compound  space group  system  functional  remark  result  experiment
tetragonal SrZnIn₂Sn  I4mm  (100) slab, d_slab = 9.5 Å  HSE12s  -  electron work function 3.93 eV  -
rhombohedral LaY₄Al₂  R-3m  (11-20) slab, d_slab = 8.0 Å  SevenNet-l3i5 (machine-learned potential)  -  E_surf 0.68 J/m^2  -
BaPdIn  P213  (110) surface, 10.1 Å film  r²SCAN  -  E_surf 0.61 J/m^2  -
hexagonal TiSiO₄ (titanium orthosilicate)  P6₃mc  (10-10) slab, d_slab = 4.8 Å  HSE  -  theoretical smallest valence-to-conduction band gap at the same k-point 2.275 eV  -
TiRh3  -  (111) film, about 13 Å thick  LDA  -  electron work function 4.77 eV  -
orthorhombic V₃Rh₅  Amm2  -  GGA-PBEsol  -  density of states within about 0.4 eV of the Fermi energy 0.999 states/eV per atom; Voigt–Reuss–Hill shear modulus 124.7 GPa; modulus of elasticity (Hill average) 324.0 GPa; Poisson's ratio from the Hill-averaged bulk and shear moduli 0.299; aggregate compressional wave velocity VP 6.443 km s⁻¹; polycrystalline transverse sound velocity 3.448 km s⁻¹  -
monoclinic ZrNbNO₃  P2₁  -  HSE  -  theoretical smallest valence-to-conduction band gap at the same k-point 3.927 eV  -
tetragonal Ru₃ZnSi₂  P4/mmm  -  r²SCAN  -  a 2.917 Å; c-axis lattice parameter 8.983 Å; theoretical density 9.227 g/cm^3; mean distance to the closest neighbouring atom 2.497 Å; separation of the closest pair of atoms 2.442 Å  -
orthorhombic Sr₂CdAs₂  Cmc2₁  neutral As monovacancy (VAs) (8-fold site), periodic cell with 30 atoms  PBEsol+D3(BJ)  doubtful: a missing or small moment may come from starting with too little spin, or none  total spin moment per cell 0.000 μ_B; maximum spin magnetic moment on a single atom 0.000 μ_B  -
Ti2GaSnGe2  P1  -  r²SCAN  -  density of states within about 0.4 eV of the Fermi energy 0.366 states/eV per atom; ΔH_mix relative to Ti₂GaGe₃ (Amm2) and Ti₂GaSn₃ (Amm2) 42.85 meV atom⁻¹  -
tetragonal Cu₂FeSnS₄ (CFTS)  P-42m  -  r²SCAN  -  atomic volume 19.7 Å³/atom  volume = 19.84 Å³/atom (diffraction)
TlMnAsI6  P312  -  GGA-PBEsol  -  mh* (harmonic average over directions) 0.732 m_0; Voigt–Reuss–Hill shear modulus 6.91 GPa; modulus of elasticity (Hill average) 18.20 GPa; elastic stiffness c11 33.67 GPa; elastic stiffness c12 16.04 GPa; elastic stiffness c13 12.24 GPa  -
rhombohedral GeBi₂S₂Te₂  R3m  -  r2SCAN+rVV10  -  mh* (harmonic average over directions) 0.818 m_0  -
hexagonal YPtP  P-6m2  (11-20) slab, d_slab = 6.1 Å  WC  doubtful: it includes the strain energy of another functional's geometry  E_surf 1.55 J/m^2  -
monoclinic ordered Cd₀.₅Zn₀.₅S₀.₇₅Te₀.₂₅  Pm  neutral Cd monovacancy (VCd) (next to 4 S), supercell size: 32 atoms, reference: pure elements  GGA-PBEsol  -  ΔEf 3.23 eV  -
K3RbAuBr2Cl  Pm  -  r²SCAN  doubtful  mh* (harmonic average over directions) 2.116 m_0  -
orthorhombic Ni₂InTe  Pbcm  (010) slab, d_slab = 10.2 Å  r²SCAN  -  electron work function 4.39 eV  -
Pt₃TeS₂Se₃  -  substitutional P on the Se site (PSe) (site 3 of 3) in a sheet, 1/9 substitution  r²SCAN  doubtful  electron work function 5.14 eV  -
Pt2Cu5Ge  Pbam  -  PET-OMat-S (machine-learned potential)  -  compression modulus 160 GPa  -
CoNi3Cu4  R3m  (11-20) surface, 3.7 Å film  r²SCAN  -  electron work function 4.42 eV  -
MgCdZn8Te10  P1  neutral Zn vacancy (site 2 of 8), 40-atom cell  HSE  doubtful: the moment doesn't fit the electron count, so bands are partly filled on this k-mesh  theoretical max. energy gap near EF 1.711 eV; theoretical highest occupied to lowest unoccupied eigenvalue gap 0.000 eV; total spin moment per cell 1 μ_B; maximum spin magnetic moment on a single atom 0.216 μ_B  -
tetragonal Cs₂MgPbAs₂  P-4m2  -  r²SCAN  -  a 5.064 Å; c-axis lattice parameter 8.229 Å; theoretical density 5.093 g/cm^3; mean distance to the closest neighbouring atom 3.226 Å; average distance between As and its 4 nearest neighbours 2.907 Å  -
CsCl-type TiRu  -  substitutional Rh on the Ru site (RhRu), 1/16 substitution  GGA-PBEsol  -  substitutional energy -0.10 eV  -
tetragonal ordered Hf₀.₅Zr₀.₅Ga₃  P4/mmm  -  r2SCAN+rVV10  -  density of states within about 0.4 eV of the Fermi energy 0.373 states/eV per atom  -
HfCuSi2  -  (100) film, about 7 Å thick  LDA  -  electron work function 4.62 eV  -
Sc3Pt2  P-3m1  (10-10) surface, 15.7 Å film  WC  -  theoretical band gap 0.00 eV  -
rhombohedral Ba₃V₂O₈ (barium orthovanadate)  R-3m  -  GGA-PBEsol  -  theoretical band gap 3.70 eV  optical gap = 3.57 eV (powder, diffuse reflectance edge)
monoclinic ordered ZrTa₀.₅Nb₀.₅Se₂Te₂  C2/m  -  rVV10  -  formation energy per atom -0.81 eV atom⁻¹  -
InGa2Sb3  C2221  -  r²SCAN  -  theoretical band gap 0.00 eV  -
Re4CrSi3  I4/mcm  -  r²SCAN  -  density of states within about 0.4 eV of the Fermi energy 0.746 states/eV per atom  -
triclinic ordered TiNb₄Ge₁.₅Si₁.₅  P1  -  r²SCAN  -  a 5.043 Å; lattice constant b 7.580 Å; c-axis lattice parameter 7.583 Å  -
trigonal Au₄In₃Sb₃  P3m1  (11-20) slab, d_slab = 4.6 Å  r²SCAN  -  electron work function 4.39 eV  -